First-principles data

MgO10P2V2 (space group #12) | PBEsol+SOC | maximum local spin moment 0.982 μB | maximum on-site orbital magnetic moment (absolute value) 0.018 μB
Cu2Gd2In (space group #127) | HSE12s | V/N 22.4 Å^3/atom
Cd3Mg2Se4Te (space group Imm2) | hybrid DFT (HSE06) | effective mass of electrons 0.15 m0
Fe2Mn (space group #71) | MACE-MPA-0 (machine-learned potential) (remark: not the ground state) | formation energy 0.05 eV per atom
GeSn3Te4 (space group #65) | DFT (r2SCAN) (remark: doubtful: the cells may differ in a second way, such as a distortion that only some of them made, so their differences needn't come from the stated change) | ΔE relative to the P2/c configuration 3.483 meV per atom
RbNa2Ag3P2 (space group R-3m) | DFT (PBEsol) | formation energy -0.29 eV per atom
ClEuF (space group #129), under uniaxial strain of +2% in the [001] direction, other dimensions fixed | DFT (r2SCAN) | effective mass of electrons 0.70 m0
ThCr2Si2-type As2BaNi2 | DFT (r2SCAN) | N(E) within ~0.2 eV of E_F 0.720 states/eV per atom
Fe3SbW2 (space group #194) | DFT (LDA) | N(E) within ~0.4 eV of E_F 1.243 states/eV per atom | near-E_F spin polarization -36.42 % | maximum local spin moment 1.228 μB
NaRhS2 (space group #166) | HLE17 | directionally averaged hole effective mass (harmonic mean) 1.687 m0
SrPtAl2 (space group P21/m) | optB88-vdW | N(E) within ~0.4 eV of E_F 0.468 states/eV per atom
Ba2O9SnSrZr2 (space group #164) | SevenNet-0 (machine-learned potential) (remark: without LO-TO splitting) | top zone-centre optical mode 768 cm^-1
MgY2 (space group #139) | DFT (LDA) | N(E) within ~0.2 eV of E_F 1.393 states/eV per atom | avg. Fermi velocity v_F 2.081 10⁵ m/s
SO3 (space group P21/c), +1% biaxial strain in the (001) plane | r2SCAN+D3(BJ) | median optical transition energy 11.59 eV | total energy per atom referenced to zero strain 0.000 meV per atom | mean biaxial stress (tension positive) 0.527 GPa
fergusonite LuO4Ta (space group #15), (001) biaxial strain, ε = -0.5% | SOGGA11 | directionally averaged hole effective mass (harmonic mean) 2.023 m0
Br3CsPb (space group #140) | DFT (LDA) | V/N 36.9 Å^3/atom [expt.: Br3CsPb (Pnma): volume = 39.66 Å³/atom (293 K, diffraction)]
CeCu2Al3 (space group P6/mmm) | DFT (LDA) | formation energy -0.39 eV per atom
CuOI (space group Pna21) | DFT (r2SCAN) (remark: doubtful: it includes the strain energy of another functional's geometry) | formation energy -0.41 eV per atom
AlF6K3 (space group #225), optimized from an Immm cell | hybrid DFT (HSE06) | formation energy -3.29 eV per atom [expt.: AlF6K3 (I41/a): formation enthalpy = -3.4804 eV/atom]
NbCo8 (space group I4/mmm) | SevenNet-0 (machine-learned potential) | arithmetic mean of the Voigt and Reuss shear moduli 61.57 GPa | E_Hill 165.2 GPa | C11 280.2 GPa | C12 88.50 GPa | C13 152.1 GPa | C33 220.0 GPa
Al7Ir4NiRh2 (space group #12) | PET-OMat-S (machine-learned potential) | V/N 13.5 Å^3/atom
AuBaGeZn2 (space group #107) | hybrid DFT (HSE06) | bulk modulus K 60 GPa
NiAgCu6 (space group Pmm2), +2% biaxial strain in the (010) plane, other dimensions held | hybrid DFT (HSE06) | N(E) within ~0.2 eV of E_F 0.286 states/eV per atom | total energy per atom referenced to zero strain 9.129 meV per atom | mean biaxial stress (tension positive) 5.370 GPa
CoLaSi (space group #129) | DFT (LDA) | formation energy -0.74 eV per atom
Al6Co5Ni (space group #65) | SOGGA11 (remark: doubtful: it includes the strain energy of another functional's geometry) | formation energy -0.56 eV per atom
AlC2SeTi4 (space group #187) | DFT (PBEsol) | calculated energy gap 0.00 eV
F6NiSr (space group #148) | SCAN+rVV10 | V/N 12.8 Å^3/atom [expt.: F6NiSr (R-3m): volume = 12.02 Å³/atom (diffraction)]
Cs2S2Se (space group #36), ε_[001] = -3%, uniaxial | hybrid DFT (HSE06) | lattice constant a 7.922 Å | unit cell dimension b 11.26 Å | c 8.084 Å | ρ_calc 3.767 g cm⁻³ | avg. NN distance r_NN 2.744 Å | shortest center-to-vertex distance in the S coordination polyhedron 2.214 Å
HCoOCl (space group P63mc), spins up-down-up-down | DFT (PBEsol) | magnetic moment 0.00 Bohr magnetons per atom
GaPtTi4 (space group #97) | MS-B86bl (remark: doubtful: it includes the strain energy of another functional's geometry) | formation energy -0.50 eV per atom
Fe3Ni2PdPt2 (space group #47) | EAM (force field) | bulk modulus K 185 GPa
C2H6Br2SSe (space group #14), 1 GPa | r2SCAN+D3(BJ) | first-shell C bond distance (max.) 1.090 Å | volume change -6.875 %